Q: What does HSE give for C2 Si1 Ti2 W1 [P6$_3$/mmc]?
A: The formation enthalpy is -0.64 eV per atom.

Task: estimate the GGA-PBEsol result for In1 S2 Sb1 [P4/mmm].
Answer: formation enthalpy -0.23 eV per atom

Task: estimate the MACE-MPA-0 (machine-learned potential) result for Ag1 O4 P1 Sr1 [Cmcm].
Answer: formation enthalpy -2.32 eV per atom

Q: What does optPBE-vdW give for Cu2Al2Se3S [Pm]?
A: The formation enthalpy is -0.65 eV per atom.

Q: What does r²SCAN give for IrGe [R-3m]?
A: The formation enthalpy is -0.08 eV per atom.
As measured, IrGe (Pnma) has a formation enthalpy of -0.343 eV per atom (by direct synthesis calorimetry).

Q: What does r²SCAN give for Cs1 P1 Sr1 [R$\bar{3}$m]?
A: The formation enthalpy is -0.58 eV per atom.

Task: estimate the GGA-PBEsol result for Ba1 Cl6 Si1 [Fm$\bar{3}$m].
Answer: formation enthalpy -1.55 eV per atom

Q: What does optB88-vdW give for Ca2 Y1 Zn3 [P4/mmm]?
A: The formation enthalpy is -0.36 eV per atom.

Task: estimate the r²SCAN result for Ca1 Pb1 S5 Sn3 [Imm2].
Answer: formation enthalpy -0.87 eV per atom

Q: What does RPA@r2SCAN give for Mg1 O2 Zn1 [P$\bar{6}$m2]?
A: The formation enthalpy is -2.34 eV per atom.

Q: What does GGA-PBEsol give for N2 O1 Sn1 V4 [P$\bar{6}$m2]?
A: The formation enthalpy is -1.12 eV per atom.

Task: estimate the GGA-PBEsol result for Ge3 S2 Se1 Y6 [C2/m].
Answer: formation enthalpy -1.52 eV per atom

Task: estimate the revTPSS result for In1 Lu2 Zr1 [P4/mmm] (remark: doubtful: it includes the strain energy of another functional's geometry).
Answer: formation enthalpy -0.41 eV per atom

Task: estimate the GGA-PBEsol result for Ca1 Ru1 Zn1 [Imma].
Answer: formation enthalpy -0.14 eV per atom

Task: estimate the r²SCAN result for Ge1 S2 Se2 Sn1 [Pm] (remark: doubtful: it includes the strain energy of another functional's geometry).
Answer: formation enthalpy -0.30 eV per atom

Task: estimate the MACE-MPA-0 (machine-learned potential) result for Cd3PbS4 [Pm-3m].
Answer: formation enthalpy -0.48 eV per atom

Q: What does LDA give for In2 Mg3 O6 [R3m] (remark: doubtful: it includes the strain energy of another functional's geometry)?
A: The formation enthalpy is -2.25 eV per atom.

Q: What does GGA-PBEsol give for CoPdP [P4/nmm]?
A: The formation enthalpy is -0.69 eV per atom.

Task: estimate the PBEsol+D3 result for Ba1 Mg1 S2 [Pnma] (remark: doubtful: it includes the strain energy of another functional's geometry).
Answer: formation enthalpy -1.94 eV per atom

Task: estimate the AM05 result for Ga3 Ir1 La1 [I4mm] (remark: doubtful: it includes the strain energy of another functional's geometry).
Answer: formation enthalpy -0.65 eV per atom

Q: What does SCAN give for Ag1 Al1 Cu1 Ga1 Te4 [I$\bar{4}$]?
A: The formation enthalpy is -0.31 eV per atom.

Q: What does GGA-PBEsol give for Ga2 Mg1 S4 [Cmcm]?
A: The formation enthalpy is -0.78 eV per atom.

Q: What does vdW-DF3-opt1 give for Ba2Sr2ZnCd [Amm2]?
A: The formation enthalpy is -0.21 eV per atom.

Q: What does GGA-PBEsol give for Cd1 Pd1 Rh1 Zn1 [F$\bar{4}$3m]?
A: The formation enthalpy is -0.32 eV per atom.

Q: What does LAK give for Ag1 Ti3 [Pm$\bar{3}$n]?
A: The formation enthalpy is 0.16 eV per atom.

Task: estimate the PET-OMat-S (machine-learned potential) result for Al3 Co4 Ge1 [Pmmm].
Answer: formation enthalpy -0.48 eV per atom

Task: estimate the HSE result for Ga3AlN3P [P3m1].
Answer: formation enthalpy -0.43 eV per atom

Q: What does GGA-PBEsol give for NbIrNiAl [F-43m]?
A: The formation enthalpy is -0.54 eV per atom.

Q: What does LDA give for Cs1 K2 O4 Rb1 Zn2 [Amm2]?
A: The formation enthalpy is -1.43 eV per atom.

Task: estimate the LDA result for P2 Pt1 Y1 [I$\bar{4}$m2].
Answer: formation enthalpy -1.17 eV per atom

Task: estimate the GGA-PBEsol result for Cu2CdSiS2Te2 [C2].
Answer: formation enthalpy -0.31 eV per atom

Q: What does GGA-PBEsol give for Re1 W2 [Cmmm]?
A: The formation enthalpy is 0.06 eV per atom.